DFT results

Zr3N4 (C2/m) by the learned potential PET-MAD, at its own relaxed structure and not DFT's -> MLIP-relaxed volume 12.24 Å³/atom, formation energy from a machine learning potential at its own optimized geometries -1.803 eV per atom, formation energy with respect to competing phases, with relaxations and energies from the same ML interatomic potential 21 meV/atom; vs lab value: Zr3N4 (I-43d): volume 10.94 Å³/atom (diffraction)
ScGeNbO6 (P312, #149) by the learned potential PET-MAD, at its own relaxed structure and not DFT's -> MLIP-relaxed volume 10.66 Å³/atom, formation energy from a machine learning potential at its own optimized geometries -2.714 eV per atom, formation energy with respect to competing phases, with relaxations and energies from the same ML interatomic potential 138 meV/atom
LaBiZnO4 (P21/c, #14) by the learned potential PET-MAD, at its own relaxed structure and not DFT's -> MLIP-relaxed volume 16.16 Å³/atom, formation energy from a machine learning potential at its own optimized geometries -2.227 eV per atom, formation energy with respect to competing phases, with relaxations and energies from the same ML interatomic potential 66 meV/atom
AcZr5Ga3 (C2/m, #12) by the learned potential PET-MAD, at its own relaxed structure and not DFT's -> MLIP-relaxed volume 22.83 Å³/atom, formation energy from a machine learning potential at its own optimized geometries -0.470 eV per atom, formation energy with respect to competing phases, with relaxations and energies from the same ML interatomic potential 70 meV/atom
magnesium germanium diphosphide (P-4m2, #115) by the learned potential PET-MAD, at its own relaxed structure and not DFT's -> MLIP-relaxed volume 22.13 Å³/atom, formation energy from a machine learning potential at its own optimized geometries -0.346 eV per atom, formation energy with respect to competing phases, with relaxations and energies from the same ML interatomic potential 55 meV/atom
Y2Si5 (C2/m, #12) by the learned potential PET-MAD, at its own relaxed structure and not DFT's -> MLIP-relaxed volume 19.09 Å³/atom, formation energy from a machine learning potential at its own optimized geometries -0.371 eV per atom, formation energy with respect to competing phases, with relaxations and energies from the same ML interatomic potential 182 meV/atom
V3N4 (P63/mmc) by the learned potential PET-OMATPES, at its own relaxed structure and not DFT's -> MLIP-relaxed volume 11.37 Å³/atom, formation energy from a machine learning potential at its own optimized geometries -0.827 eV per atom, formation energy with respect to competing phases, with relaxations and energies from the same ML interatomic potential 309 meV/atom
ScWP2 (P21/c, #14) by the learned potential PET-MAD, at its own relaxed structure and not DFT's -> MLIP-relaxed volume 16.59 Å³/atom, formation energy from a machine learning potential at its own optimized geometries -0.930 eV per atom, formation energy with respect to competing phases, with relaxations and energies from the same ML interatomic potential 125 meV/atom
Ni3Ge2 (P-6m2) by the learned potential PET-OMATPES, at its own relaxed structure and not DFT's -> MLIP-relaxed volume 12.74 Å³/atom, formation energy from a machine learning potential at its own optimized geometries -0.226 eV per atom, formation energy with respect to competing phases, with relaxations and energies from the same ML interatomic potential 42 meV/atom
Sr2As (P1, #1) by the learned potential PET-MAD, at its own relaxed structure and not DFT's -> MLIP-relaxed volume 35.20 Å³/atom, formation energy from a machine learning potential at its own optimized geometries -1.099 eV per atom, formation energy with respect to competing phases, with relaxations and energies from the same ML interatomic potential 36 meV/atom
RbInGeCl6 (P21/c, #14) by the learned potential PET-MAD, at its own relaxed structure and not DFT's -> MLIP-relaxed volume 29.38 Å³/atom, formation energy from a machine learning potential at its own optimized geometries -1.445 eV per atom, formation energy with respect to competing phases, with relaxations and energies from the same ML interatomic potential 18 meV/atom
SrTe2 (Immm, #71) by the learned potential PET-MAD, at its own relaxed structure and not DFT's -> MLIP-relaxed volume 36.64 Å³/atom, formation energy from a machine learning potential at its own optimized geometries -1.121 eV per atom, formation energy with respect to competing phases, with relaxations and energies from the same ML interatomic potential 264 meV/atom
strontium dioxide (C2/c, #15) by the learned potential PET-MAD, at its own relaxed structure and not DFT's -> MLIP-relaxed volume 14.62 Å³/atom, formation energy from a machine learning potential at its own optimized geometries -2.112 eV per atom, formation energy with respect to competing phases, with relaxations and energies from the same ML interatomic potential -105 meV/atom; vs lab value: SrO2 (I4/mmm): volume 13.76 Å³/atom (diffraction), formation enthalpy -633.4 kJ/mol (298 K)
YNi3Se4 (Pm-3n, #223) by the learned potential PET-OMATPES, at its own relaxed structure and not DFT's -> MLIP-relaxed volume 18.86 Å³/atom, formation energy from a machine learning potential at its own optimized geometries -0.742 eV per atom, formation energy with respect to competing phases, with relaxations and energies from the same ML interatomic potential 158 meV/atom
SnSe2 (C2/m) by the learned potential PET-MAD, at its own relaxed structure and not DFT's -> MLIP-relaxed volume 34.80 Å³/atom, formation energy from a machine learning potential at its own optimized geometries -0.343 eV per atom, formation energy with respect to competing phases, with relaxations and energies from the same ML interatomic potential 72 meV/atom; vs lab value: SnSe2 (P-3m1): volume 25.73 Å³/atom (diffraction), formation enthalpy -125 kJ/mol (298 K)
Y3C4 (P-1, #2) by the learned potential PET-MAD, at its own relaxed structure and not DFT's -> MLIP-relaxed volume 15.04 Å³/atom, formation energy from a machine learning potential at its own optimized geometries -0.473 eV per atom, formation energy with respect to competing phases, with relaxations and energies from the same ML interatomic potential 18 meV/atom
SrCu3F4 (P2/c, #13) by the learned potential PET-MAD, at its own relaxed structure and not DFT's -> MLIP-relaxed volume 13.85 Å³/atom, formation energy from a machine learning potential at its own optimized geometries -2.081 eV per atom, formation energy with respect to competing phases, with relaxations and energies from the same ML interatomic potential 158 meV/atom
BaYBO4 (C2/m, #12) by the learned potential PET-MAD, at its own relaxed structure and not DFT's -> MLIP-relaxed volume 13.93 Å³/atom, formation energy from a machine learning potential at its own optimized geometries -3.287 eV per atom, formation energy with respect to competing phases, with relaxations and energies from the same ML interatomic potential 72 meV/atom
LaCuZrN2 (P21/m, #11) by the learned potential PET-MAD, at its own relaxed structure and not DFT's -> MLIP-relaxed volume 14.40 Å³/atom, formation energy from a machine learning potential at its own optimized geometries -1.359 eV per atom, formation energy with respect to competing phases, with relaxations and energies from the same ML interatomic potential 72 meV/atom
BaCaPtAs2 (C2/m, #12) by the learned potential PET-MAD, at its own relaxed structure and not DFT's -> MLIP-relaxed volume 25.97 Å³/atom, formation energy from a machine learning potential at its own optimized geometries -1.175 eV per atom, formation energy with respect to competing phases, with relaxations and energies from the same ML interatomic potential 43 meV/atom
calcium pernitride (I4/mmm, #139) by the learned potential PET-MAD, at its own relaxed structure and not DFT's -> MLIP-relaxed volume 12.79 Å³/atom, formation energy from a machine learning potential at its own optimized geometries -0.627 eV per atom, formation energy with respect to competing phases, with relaxations and energies from the same ML interatomic potential 8 meV/atom
Mn4Si7 (C2/m, #12) by the learned potential PET-OMATPES, at its own relaxed structure and not DFT's -> MLIP-relaxed volume 11.62 Å³/atom, formation energy from a machine learning potential at its own optimized geometries -0.274 eV per atom, formation energy with respect to competing phases, with relaxations and energies from the same ML interatomic potential 9 meV/atom; vs lab value: Mn4Si7 (P-4c2): volume 12.16 Å³/atom (diffraction), formation enthalpy -308.5 kJ/mol (298 K)
Ti2TaVN6 (P-4m2, #115) by the learned potential PET-OMATPES, at its own relaxed structure and not DFT's -> MLIP-relaxed volume 10.65 Å³/atom, formation energy from a machine learning potential at its own optimized geometries -1.256 eV per atom, formation energy with respect to competing phases, with relaxations and energies from the same ML interatomic potential 125 meV/atom
BaNi2Al (Cmme, #67) by the learned potential PET-OMat, at its own relaxed structure and not DFT's -> MLIP-relaxed volume 24.25 Å³/atom, formation energy from a machine learning potential at its own optimized geometries -0.341 eV per atom, formation energy with respect to competing phases, with relaxations and energies from the same ML interatomic potential 52 meV/atom
YIrB (P21/c, #14) by the learned potential PET-MAD, at its own relaxed structure and not DFT's -> MLIP-relaxed volume 17.42 Å³/atom, formation energy from a machine learning potential at its own optimized geometries -0.841 eV per atom, formation energy with respect to competing phases, with relaxations and energies from the same ML interatomic potential -18 meV/atom
Ta2Ge (I4/mmm, #139) by the learned potential PET-MAD, at its own relaxed structure and not DFT's -> MLIP-relaxed volume 16.97 Å³/atom, formation energy from a machine learning potential at its own optimized geometries -0.284 eV per atom, formation energy with respect to competing phases, with relaxations and energies from the same ML interatomic potential 99 meV/atom
AgPt3O4 (Cmmm, #65) by the learned potential PET-MAD, at its own relaxed structure and not DFT's -> MLIP-relaxed volume 12.53 Å³/atom, formation energy from a machine learning potential at its own optimized geometries -0.454 eV per atom, formation energy with respect to competing phases, with relaxations and energies from the same ML interatomic potential 50 meV/atom
Sr2Ga2Te5 (C2, #5) by the learned potential PET-MAD, at its own relaxed structure and not DFT's -> MLIP-relaxed volume 33.92 Å³/atom, formation energy from a machine learning potential at its own optimized geometries -0.990 eV per atom, formation energy with respect to competing phases, with relaxations and energies from the same ML interatomic potential 178 meV/atom
Ba2NiAs2 (P21/m) by the learned potential PET-OMATPES, at its own relaxed structure and not DFT's -> MLIP-relaxed volume 30.47 Å³/atom, formation energy from a machine learning potential at its own optimized geometries -0.942 eV per atom, formation energy with respect to competing phases, with relaxations and energies from the same ML interatomic potential 171 meV/atom
ZrSi2N4 (Pc, #7) by the learned potential PET-MAD, at its own relaxed structure and not DFT's -> MLIP-relaxed volume 12.36 Å³/atom, formation energy from a machine learning potential at its own optimized geometries -1.288 eV per atom, formation energy with respect to competing phases, with relaxations and energies from the same ML interatomic potential 167 meV/atom
Ta6Si5 (Ibam, #72) by the learned potential PET-MAD, at its own relaxed structure and not DFT's -> MLIP-relaxed volume 15.37 Å³/atom, formation energy from a machine learning potential at its own optimized geometries -0.525 eV per atom, formation energy with respect to competing phases, with relaxations and energies from the same ML interatomic potential 84 meV/atom
In2CrO3 (P21/c, #14) by the learned potential PET-OMATPES, at its own relaxed structure and not DFT's -> MLIP-relaxed volume 13.75 Å³/atom, formation energy from a machine learning potential at its own optimized geometries -1.720 eV per atom, formation energy with respect to competing phases, with relaxations and energies from the same ML interatomic potential 76 meV/atom